When Na₆Si₃OS₈ (#14) is calculated with vdW-DF-cx, the formation energy from the elements is -1.24 eV atom⁻¹.
We ran r2SCAN+D3 on Cs₂HgCl₄ (#62) and found that its incompressibility is 12 GPa.
When TiNiSb (F-43m) is calculated with revPBE+D3, the Ti spin moment is 0.00 μ_B.
When orthorhombic CsPbBr3 (Pnma) is calculated with r2SCAN+rVV10, the cohesive energy (Ec) is 3.14 eV atom⁻¹.
We ran revPBE on skutterudite CeOs₄P₁₂ and found that its lattice parameter a is 8.145 Å. As measured, it has a = 8.063 Å (X-ray diffraction).
When Be₃Al₂Si₆O₁₈ (#192) is calculated with revPBE, the clamped-ion dielectric permittivity ε(∞) is 2.53.
We ran r2SCAN+rVV10 on Ta (#229) and found that its G (polycrystalline average) is 68.9 GPa, its aggregate Young's modulus is 186 GPa, its isotropic Poisson ratio ν is 0.351, its C11 is 282 GPa, its C12 is 170 GPa and its C13 is 170 GPa. When it is measured, the shear modulus is 69 GPa (bcc (A2)), the Young's modulus is 186 GPa (wire), the Poisson's ratio is 0.35 (bcc, soft annealed), the C11 is 267 GPa (bcc) and the C12 is 156 GPa (single crystal, 298 K).
We ran vdW-DF2 on witherite (BaCO₃) (#62) and found that its calculated band-gap energy is 4.25 eV.
We ran HSE06+D3 on Ba₂CuTeO₆ (#12) (remark: the highest of several in any direction) and found that its wavenumber of the LO mode at the zone centre is 782 cm⁻¹.
We ran DFT (LDA) on Co₂TiGa (#225) and found that its lattice parameter a is 5.688 Å. In the lab, it shows a = 5.85 Å.
We ran RPA on monoclinic MoO₂ (geometry: r2SCAN+U) and found that its cohesive energy (Ec) is 5.56 eV atom⁻¹. In experiments on it, the cohesive energy is 6.03 eV per atom (atomization enthalpy at 298 K, from measured heats, thermochemical cycle).
When chalcopyrite MgSiP₂ is calculated with vdW-DF3-opt2, the lattice parameter a is 5.727 Å and the lattice constant c is 10.200 Å. Experimentally, it has a = 5.718 Å (chalcopyrite, 298 K).